First-principles data

PBE run on Pt2Si (P-62m, no. 189) finished: density of states within about 0.2 eV of the Fermi level = 0.209 states/eV per atom
revTPSS run on Al2Na2SiSb (P4mm, no. 99), keeping the Na2Al2SiGe lattice (remark: doubtful) finished: density of states within about 0.2 eV of the Fermi level = 0.298 states/eV per atom
r2SCAN run on Ti3HfN4 (Pm-3m, no. 221) finished: density of states within about 0.2 eV of the Fermi level = 0.417 states/eV per atom
PBE run on Ru3YSi2 (P6/mmm, no. 191) finished: density of states within about 0.2 eV of the Fermi level = 0.921 states/eV per atom
PW91 run on CoIr2Ru3 (P-3m1, no. 164), +1.5% [0001] uniaxial strain, lateral dimensions fixed finished: density of states within about 0.2 eV of the Fermi level = 1.075 states/eV per atom, spin polarisation near the Fermi level = -10.20 %, largest spin moment on one atom = 1.404 μB
PBEsol run on Ni3PtCo3W (P-4m2, no. 115), under uniaxial strain of +1% in the [110] direction finished: density of states within about 0.2 eV of the Fermi level = 1.088 states/eV per atom, spin polarisation near the Fermi level = -43.22 %, largest spin moment on one atom = 0.922 μB, energy relative to the unstrained cell = 1.190 meV/atom, uniaxial stress, positive in tension = 3.443 GPa
r2SCAN run on ErSi2 (P6/mmm), -3% biaxial strain in the (0001) plane (remark: doubtful: the run may have ended in a false, metastable or unconverged electronic or spin state) finished: density of states within about 0.2 eV of the Fermi level = 1.054 states/eV per atom, mean Fermi velocity = 2.064 10⁵ m/s, spin polarisation near the Fermi level = -58.32 %, largest spin moment on one atom = 2.511 μB
PBE run on FeNi (P2/m, no. 10) finished: density of states within about 0.2 eV of the Fermi level = 0.815 states/eV per atom, spin polarisation near the Fermi level = -60.01 %, largest spin moment on one atom = 2.651 μB [lab value: Fe0.5Ni0.5 (alloy, Fm-3m): ordered moment 2.54 μB (single crystal, for Fe, 300 K, disordered, neutron scattering)]
PBE run on MnAl4 (R-3m, no. 166), under an applied pressure of 4.5 GPa finished: density of states within about 0.2 eV of the Fermi level = 0.576 states/eV per atom, spin polarisation near the Fermi level = -8.92 %, largest spin moment on one atom = 1.823 μB
PBE run on PbSrP (P-6m2, no. 187) finished: density of states within about 0.2 eV of the Fermi level = 0.324 states/eV per atom, mean Fermi velocity = 6.585 10⁵ m/s
PBE run on Au2Cu (P-3m1) finished: density of states within about 0.2 eV of the Fermi level = 0.292 states/eV per atom, mean Fermi velocity = 11.31 10⁵ m/s
PBE run on CaF2-type Al2Pt, (001)-plane biaxial strain: +2%, cell clamped out of plane finished: density of states within about 0.2 eV of the Fermi level = 0.409 states/eV per atom, mean Fermi velocity = 9.700 10⁵ m/s, energy relative to the unstrained cell = 11.55 meV/atom, mean in-plane stress, positive in tension = 5.103 GPa
PBEsol run on CsCl-type NiBe, biaxially strained by -0.8% in the (001) plane finished: density of states within about 0.2 eV of the Fermi level = 0.451 states/eV per atom, mean Fermi velocity = 4.793 10⁵ m/s, energy relative to the unstrained cell = 0.249 meV/atom, mean in-plane stress, positive in tension = -1.022 GPa
PBEsol run on TaZrC2 (P4/mmm, no. 123), shear strain of +4.5% between the [001] and [110] directions finished: density of states within about 0.2 eV of the Fermi level = 0.283 states/eV per atom, mean Fermi velocity = 7.405 10⁵ m/s, energy relative to the unstrained cell = 12.99 meV/atom, shear stress = 7.989 GPa
r2SCAN+rVV10 run on WTaSe2Te2 (P-6m2, no. 187) finished: density of states within about 0.2 eV of the Fermi level = 0.508 states/eV per atom
r2SCAN run on cubic V3Si, (001)-plane biaxial strain: +1.5%, cell clamped out of plane (remark: doubtful: the average over energy may be far from the value at the Fermi level itself, and can even change the other way) finished: density of states within about 0.2 eV of the Fermi level = 1.373 states/eV per atom
PBEsol run on PtNi (R-3m, no. 166), keeping the NiCu lattice finished: density of states within about 0.2 eV of the Fermi level = 1.308 states/eV per atom, mean Fermi velocity = 3.836 10⁵ m/s, spin polarisation near the Fermi level = -49.14 %, largest spin moment on one atom = 0.632 μB [lab value: unstrained Ni0.5Pt0.5 (alloy, Fm-3m): ordered moment 0.28 μB (for Ni, magnetic diffuse neutron scattering)]
LDA (VWN) run on ZrHf3C2N2 (C2/m, no. 12), biaxially strained by +2.4% in the (001) plane finished: density of states within about 0.2 eV of the Fermi level = 0.250 states/eV per atom
AM05+SOC run on PdNiSi (P3m1), +1.5% uniaxial strain along [1-100] finished: density of states within about 0.2 eV of the Fermi level = 0.507 states/eV per atom
optB88-vdW run on CoSnH3 (Cmcm), at 4 GPa finished: density of states within about 0.2 eV of the Fermi level = 0.385 states/eV per atom
AM05 run on PbSi2Ge3 (I-4m2, no. 119) (remark: doubtful) finished: density of states within about 0.2 eV of the Fermi level = 0.055 states/eV per atom
WC run on TaTiO4 (Cmmm, no. 65) finished: density of states within about 0.2 eV of the Fermi level = 0.577 states/eV per atom, spin polarisation near the Fermi level = 27.06 %, largest spin moment on one atom = 0.265 μB
PBE run on HfScSi (P6_3/mmc, no. 194) finished: density of states within about 0.2 eV of the Fermi level = 1.027 states/eV per atom
PBEsol run on Al2PtZr (Pmma, no. 51) finished: density of states within about 0.2 eV of the Fermi level = 0.507 states/eV per atom
PBEsol run on In2Fe2CSe (P4mm), +0.8% biaxial strain in the (001) plane finished: density of states within about 0.2 eV of the Fermi level = 0.533 states/eV per atom, energy relative to the unstrained cell = 1.414 meV/atom, mean in-plane stress, positive in tension = 1.682 GPa
PBEsol run on Ir2TiHfSi4 (Pm, no. 6), under an applied pressure of 3 GPa finished: density of states within about 0.2 eV of the Fermi level = 0.544 states/eV per atom
PBE run on Ni2CoSi6 (P-3m1, no. 164), biaxially strained by -0.5% in the (0001) plane finished: density of states within about 0.2 eV of the Fermi level = 0.197 states/eV per atom, energy relative to the unstrained cell = 0.739 meV/atom, mean in-plane stress, positive in tension = -1.703 GPa
PBEsol run on NiFeMn (P3m1, no. 156) finished: density of states within about 0.2 eV of the Fermi level = 1.289 states/eV per atom, mean Fermi velocity = 2.778 10⁵ m/s
PBE run on Ti3ZrSi2Ge2 (Pm, no. 6), (001)-plane biaxial strain: -1.5%, cell clamped out of plane finished: density of states within about 0.2 eV of the Fermi level = 0.375 states/eV per atom
r2SCAN run on WSO6 (P4/mmm, no. 123) finished: density of states within about 0.2 eV of the Fermi level = 0.349 states/eV per atom
LDA run on CrSbS3, two-dimensional crystal, -2.4% in-plane biaxial strain finished: density of states within about 0.2 eV of the Fermi level = 0.451 states/eV per atom, spin polarisation near the Fermi level = 48.45 %, largest spin moment on one atom = 2.361 μB
PBEsol+SOC run on GaGe (I-4m2), on the lattice of SnGe finished: density of states within about 0.2 eV of the Fermi level = 0.589 states/eV per atom